DFT results

formula; symmetry; functional; volume per atom [Å3/atom]; expt.
EuGdO₂; No. 160; MACE-MPA-0 (machine-learned potential); 20.3; -
NiFeBa₂F₈; No. 8; DFT (PBE); 15.4; -
Co; Fm-3m; DFT-LDA; 10.1; volume 11.13 Å³/atom (291 K, diffraction)
ZnCdS2; P-4m2; PBEsol+D3(BJ); 21.2; -
InAl₂Ni; No. 10; DFT (PBE); 17.0; -
NiAsSe₃; No. 12; rev-vdW-DF2; 21.0; -
LiH₂N; No. 70; PET-OMAD-S (machine-learned potential); 7.7; LiH2N (I-4): volume 8.15 Å³/atom (diffraction)
Ba₂SiGeO₆; No. 4; MACE-MPA-0 (machine-learned potential); 17.3; -
NbC; P63/mmc; MACE-MPA-0 (machine-learned potential); 13.2; NbC (Fm-3m): volume 11.16 Å³/atom (diffraction)
Hg₅AgScZr; No. 38; r2SCAN meta-GGA; 20.8; -
MnCo; P4/mmm; MEAM (force field); 11.4; -
WMoZr₂O₁₀; No. 8; r2SCAN meta-GGA; 13.6; -
Cs₂FI; No. 127; BLYP; 43.0; -
GaInSb₂; No. 156; DFT (PBEsol); 31.6; -
rock-salt hafnium carbide; -; PET-OMat-S (machine-learned potential); 12.5; -
Pb₂Sb₃AsO₁₂; No. 149; DFT (PBEsol); 14.1; -
Ga₄TeS₃; No. 156; PBE+D3(BJ); 23.5; -
ZnMgGe₂O₆; No. 15; MACE-MPA-0 (machine-learned potential); 12.1; -
In3GaSe4; Pm; r2SCAN+D3(BJ); 28.2; -
orthorhombic germanium selenide; -; rev-vdW-DF2; 23.6; volume 22.57 Å³/atom (diffraction)
SbTaO₄; No. 52; DFT (PBE); 14.1; volume 13.37 Å³/atom (diffraction)
RhTe2; Pnnm; PET-OMat-S (machine-learned potential); 24.4; RhTe2 (Pa-3): volume 22.27 Å³/atom (diffraction)
CuPt-ordered Ga₂PAs; No. 160; SevenNet-0+D3(BJ) (machine-learned potential); 21.4; -
platinum dibismuthide (PtBi₂); No. 139; DFT (PBEsol); 24.3; PtBi2 (Pa-3): volume 25.08 Å³/atom (diffraction)